First-principles data

PBE run on Zr2Nb3CN4 (Immm) finished: mean atomic volume = 11.5 Å^3/atom
EAM (force field) run on ZrTaWMoAl12 (Pmm2) finished: mean atomic volume = 17.1 Å^3/atom
PET-MAD-S 1.6 (machine-learned potential) run on Al4InGaN6 (Cm) finished: mean atomic volume = 11.3 Å^3/atom
PBEsol run on Fe-Ga compound FeGa3 (P42/mnm) finished: mean atomic volume = 15.6 Å^3/atom; vs lab value: volume = 16.12 Å³/atom (diffraction)